{"formula": "CaFe3Ti4O12", "sg": "R3, no. 146", "xc": "r2SCAN+U", "compression modulus [GPa]": 208}
{"formula": "YVB4", "sg": "P6/mmm", "xc": "r2SCAN meta-GGA", "compression modulus [GPa]": 218}
{"formula": "Mg2Rh3B2", "sg": "Cmmm", "xc": "r2SCAN meta-GGA", "compression modulus [GPa]": 135}
{"formula": "Bi4(O2)F10", "sg": "P-1, no. 2", "xc": "r2SCAN+rVV10", "compression modulus [GPa]": 53}
{"formula": "ZrTaN3", "sg": "R-3, no. 148", "xc": "r2SCAN meta-GGA", "compression modulus [GPa]": 248}
{"formula": "TlCd4O5", "sg": "I4/m", "xc": "GGA-PBEsol", "compression modulus [GPa]": 136}
{"formula": "Tc3N", "sg": "P-6m2", "xc": "r2SCAN meta-GGA", "compression modulus [GPa]": 349}
{"formula": "Sr2SiO4", "sg": "C2/c, no. 15", "xc": "r2SCAN meta-GGA", "compression modulus [GPa]": 91}
{"formula": "Ni3Zn", "sg": "Pm-3m, no. 221", "xc": "r2SCAN meta-GGA", "compression modulus [GPa]": 193}
{"formula": "PbBi2ThSi3O12", "sg": "P213, no. 198", "xc": "r2SCAN meta-GGA", "compression modulus [GPa]": 63}
{"formula": "Mg3VS4", "sg": "Pm-3m", "xc": "r2SCAN meta-GGA", "compression modulus [GPa]": 82}
{"formula": "LiC5", "sg": "Cmmm", "xc": "r2SCAN meta-GGA", "compression modulus [GPa]": 162}
{"formula": "PtSbSe", "sg": "P213", "xc": "r2SCAN+rVV10", "compression modulus [GPa]": 113}
{"formula": "Cs4FeWO8", "sg": "P21/m, no. 11", "xc": "r2SCAN+U", "compression modulus [GPa]": 24}
{"formula": "K2TlBi", "sg": "Fm-3m, no. 225", "xc": "r2SCAN+rVV10", "compression modulus [GPa]": 19}
{"formula": "Pt5AsSe3", "sg": "Pc, no. 7", "xc": "r2SCAN meta-GGA", "compression modulus [GPa]": 148}
{"formula": "Li2Sr3Ge3", "sg": "Cmcm, no. 63", "xc": "r2SCAN+rVV10", "compression modulus [GPa]": 37}
{"formula": "gamma′-Cu3Al", "xc": "r2SCAN meta-GGA", "compression modulus [GPa]": 152}
{"formula": "B22P3S4", "sg": "R-3m, no. 166", "xc": "r2SCAN meta-GGA", "compression modulus [GPa]": 71}
{"formula": "KNaZnIn2O5", "sg": "P3m1, no. 156", "xc": "r2SCAN meta-GGA", "compression modulus [GPa]": 109}
{"formula": "CaDy3CrMn3B16", "sg": "Pm, no. 6", "xc": "r2SCAN meta-GGA", "compression modulus [GPa]": 182}
{"formula": "In4S5", "sg": "R-3m", "xc": "r2SCAN+rVV10", "compression modulus [GPa]": 49}
{"formula": "In4GaPb5", "sg": "P4/m", "xc": "r2SCAN meta-GGA", "compression modulus [GPa]": 43}
{"formula": "SnSe2", "sg": "P42/nmc, no. 137", "xc": "r2SCAN+rVV10", "compression modulus [GPa]": 28}
{"formula": "Na3Li2Cu3Ti4O12", "sg": "P-62m, no. 189", "xc": "r2SCAN+U", "compression modulus [GPa]": 110}
{"formula": "Ni3BeZn2", "sg": "P4/mmm", "xc": "r2SCAN meta-GGA", "compression modulus [GPa]": 179}
{"formula": "MgCd2In2As2Se2S", "sg": "Imm2, no. 44", "xc": "r2SCAN meta-GGA", "compression modulus [GPa]": 54}
{"formula": "HfO2", "sg": "Pbca", "expt.": "bulk modulus 220 GPa (at room temperature, by x-ray diffraction under pressure)", "xc": "r2SCAN meta-GGA", "compression modulus [GPa]": 200}
{"formula": "CrF2", "sg": "Pbcn", "xc": "r2SCAN+U", "compression modulus [GPa]": 57}
{"formula": "RhIr2Sn3", "sg": "Amm2", "xc": "r2SCAN meta-GGA", "compression modulus [GPa]": 164}
{"formula": "Tm2TeS2", "sg": "Immm", "xc": "r2SCAN+rVV10", "compression modulus [GPa]": 56}
{"formula": "IrV2O6", "sg": "P21/c, no. 14", "xc": "r2SCAN meta-GGA", "compression modulus [GPa]": 215}